Within MS2, Ag<sub>7</sub>PbP<sub>3</sub>S<sub>12</sub> [P2<sub>1</sub>/c, #14] is found to have a lattice constant a of 10.750 Å, a cell length b of 9.776 Å, a c lattice constant of 21.496 Å and a lattice angle β of 118.85 °. Within BEEF-vdW, Ba2In2Se5 [Pbca] is found to have a lattice constant a of 12.537 Å, a cell length b of 13.977 Å and a c lattice constant of 13.518 Å. As measured, it has a = 12.225, b = 13.657, c = 13.182 Å (diffraction, on the paper's own axes). Within hybrid DFT (HSE06), Tl<sub>2</sub>Te [C2/c, #15] is found to have a lattice constant a of 16.101 Å, a cell length b of 9.125 Å, a c lattice constant of 32.025 Å and a lattice angle β of 98.98 °. Within optB88-vdW, KLuW<sub>2</sub>O<sub>8</sub> [C2/c, #15] is found to have a lattice constant a of 10.688 Å, a cell length b of 10.287 Å, a c lattice constant of 7.512 Å and a lattice angle β of 130.82 °. Measurements on KLuW2O8 (C2/c) find a = 10.576, b = 10.214, c = 7.487 Å (single crystal, single-crystal X-ray diffraction, on the paper's own axes). schreibersite (Fe<sub>3</sub>P) was studied in r2SCAN0, where its lattice constant a equals 9.305 Å and its c lattice constant equals 4.757 Å. When it is measured, a = 9.107, c = 4.46 Å (tetragonal). spinel ZnCo<sub>2</sub>O<sub>4</sub> was studied in PBE0, where its lattice constant a equals 8.052 Å. When ZnCo2O4 (Fd-3m) is measured, a = 8.047 Å (spinel). Within PBE0, Pb<sub>4</sub>(BO<sub>3</sub>)<sub>2</sub>(SO<sub>4</sub>) [P2<sub>1</sub>/c, #14] is found to have a lattice constant a of 7.031 Å, a cell length b of 16.054 Å, a c lattice constant of 9.626 Å and a lattice angle β of 109.32 °. rutile TiO2 [P42/mnm] was studied in vdW-DF2, where its lattice constant a equals 4.699 Å and its c lattice constant equals 3.010 Å. Experiment gives it a = 4.58, c = 2.95 Å (rutile). L21 Ni<sub>2</sub>MnIn was studied in r2SCANh, where its lattice constant a equals 6.079 Å. Experimentally, Ni2MnIn (Fm-3m) has a = 6.068 Å (L2_1). B19 TiPt [Pmma] was studied in PBE+D3, where its lattice constant a equals 4.574 Å, its cell length b equals 2.740 Å and its c lattice constant equals 4.815 Å. When it is measured, a = 4.59 Å (powder, X-ray diffraction, on the paper's own axes). Within LAK, Cs<sub>2</sub>Cd<sub>3</sub>Te<sub>4</sub> [Ibam, #72] is found to have a lattice constant a of 6.914 Å, a cell length b of 13.450 Å and a c lattice constant of 15.949 Å. Measurements on Cs2Cd3Te4 (Ibam) find a = 6.667, b = 13.01, c = 15.39 Å (diffraction, on the paper's own axes). Within SCAN, D022 TiAl<sub>3</sub> [I4/mmm, #139] is found to have a lattice constant a of 3.819 Å and a c lattice constant of 8.562 Å. When it is measured, a = 3.85 Å (tI8). Within DFT (PBEsol), NdIr2 [Fd-3m] is found to have a lattice constant a of 7.591 Å. In the lab, it shows a = 7.605 Å (diffraction). Within r2SCAN+D3, Pb5Ge3O11 [P3] is found to have a lattice constant a of 10.205 Å and a c lattice constant of 10.655 Å. Experimentally, it has a = 10.229, c = 10.663 Å (298 K, diffraction). Within vdW-DF3-opt2, B33 ZrNi is found to have a lattice constant a of 3.286 Å, a cell length b of 9.919 Å and a c lattice constant of 4.032 Å. Experiment gives ZrNi (Cmcm) a = 3.262, b = 9.972, c = 4.103 Å (orthorhombic Cmcm, 300 K, powder XRD, on the paper's own axes). Within revPBE+D3, Ag<sub>2</sub>MoO<sub>4</sub> [Fd-3m, #227] (remark: D3 may have made this false) is found to have a lattice constant a of 9.335 Å. Experiment gives it a = 9.26 Å (spinel).